Calculated properties

Task: estimate the r2SCAN result for SrBiF$_7$ (space group P2$_1$, #4).
Answer: energy required to liberate one F$_2$ molecule 1.63 eV per molecule and weight fraction released as F$_2$ in the first step 8.8 %

Q: What does r2SCAN+U give for RbFeF3 (space group P4/mmm)?
A: The formation energy from the elements is -2.8 eV per atom.

Task: estimate the r2SCAN+rVV10 result for BiAuSCl$_2$ (space group Cmcm, #63).
Answer: formation energy from the elements -0.7 eV per atom

When Mg3Rh (P63cm) is measured, the volume is 18.62 Å³/atom (diffraction).
Q: What does r2SCAN give for Mg$_3$Rh (space group P6$_3$/mmc, #194)?
A: The mean atomic volume is 17 Å³/atom.

Q: What does r2SCAN+rVV10 give for KTl$_3$Cl$_4$ (space group P4/mmm, #123)?
A: The calculated E$_{gap}$ is 3.0 eV.

Task: estimate the r2SCAN+rVV10 result for Rb$_3$Mo$_2$I$_9$ (space group R3m, #160).
Answer: formation energy from the elements -0.9 eV per atom

Q: What does r2SCAN give for LiNi$_2$In (space group Fm$\bar{3}$m, #225)?
A: The magnetization M is 0.1 μB per atom.

Q: What does r2SCAN+rVV10 give for Mo$_3$B$_2$S$_9$ (space group P$\bar{6}$2m, #189)?
A: The density is 3.94 g cm⁻³, the decomposition energy ΔE$_d$ (compound minus competing phases) is 29 meV per atom and the E$_{coh}$ per atom is 4.94 eV per atom.

Task: estimate the r2SCAN result for Ti$_2$WRu$_4$Si (space group P4/mmm, #123).
Answer: K$_0$ 268 GPa

Q: What does r2SCAN give for NbRh2Be (space group P4/mmm)?
A: The mean atomic volume is 13 Å³/atom.

Q: What does r2SCAN+rVV10 give for Cs$_4$InSbCl$_{12}$ (space group P4/mmm, #123)?
A: The magnetization M is 0.0 μB per atom.

Q: What does r2SCAN+U give for Rb$_4$Ag$_2$Ti$_3$F$_{20}$ (space group I$\bar{4}$m2, #119)?
A: The magnetization M is 0.0 μB per atom.

Task: estimate the r2SCAN+rVV10 result for FeOCl-type ZrNBr.
Answer: E$_{exf}$ per unit area 14.0 meV/Å²

Q: What does G0W0 from r2SCAN give for HgAl2S4 (space group I-4) (start: r²SCAN)?
A: The smallest direct quasiparticle gap from G0W0 on top of r2SCAN is 3.80 eV and the difference between the direct and fundamental band gaps (G0W0 from r2SCAN) is 0.06 eV.

Q: What does r2SCAN give for ScMnAl (space group P4$_1$22, #91)?
A: The mean altermagnetic band splitting is 0.137 eV, the largest altermagnetic splitting between spin-up and spin-down bands is 0.62 eV and the maximum spin polarization of the current over all directions is 22 %.

Task: estimate the r2SCAN+rVV10 result for Bi$_2$Ge$_7$Te$_{10}$ (space group R3m, #160).
Answer: formation energy from the elements -0.1 eV per atom

Q: What does r2SCAN+U give for Rb2Fe4O7 (space group C2/m)?
A: The formation energy from the elements is -1.7 eV per atom.

Task: estimate the HSE06 result for CsLuF$_4$ (space group P$\bar{3}$m1, #164).
Answer: magnetization M 0.0 μB per atom

Task: estimate the r2SCAN result for CaV5O11 (space group P-1).
Answer: density 3.81 g cm⁻³, decomposition energy ΔE$_d$ (compound minus competing phases) 85 meV per atom and E$_{coh}$ per atom 6.02 eV per atom

Task: estimate the r2SCAN+U result for La2Ti2O7 (space group I4/mmm).
Answer: formation energy from the elements -3.6 eV per atom

Task: estimate the r2SCAN+U result for ZrVF6 (space group R-3).
Answer: calculated E$_{gap}$ 2.4 eV

Task: estimate the r2SCAN result for Ca$_2$Co$_2$Si (space group Immm, #71).
Answer: density 4.03 g cm⁻³, decomposition energy ΔE$_d$ (compound minus competing phases) 163 meV per atom, E$_{coh}$ per atom 3.82 eV per atom and electronic DOS g(E$_F$) 0.41 per eV per atom

Q: What does r2SCAN+U give for NiMnFeF$_6$ (space group Cm, #8)?
A: The maximum local magnetic moment is 4.26 Bohr magnetons, the magnetization is 0.73 T and the magnetic energy difference ΔE = E$_{other}$ − E$_{FM}$ (lowest-energy other order) is -14.3 meV per magnetic atom.

Task: estimate the r2SCAN result for CeNiIrH$_2$ (space group P6$_3$/mmc, #194).
Answer: formation energy from the elements -0.5 eV per atom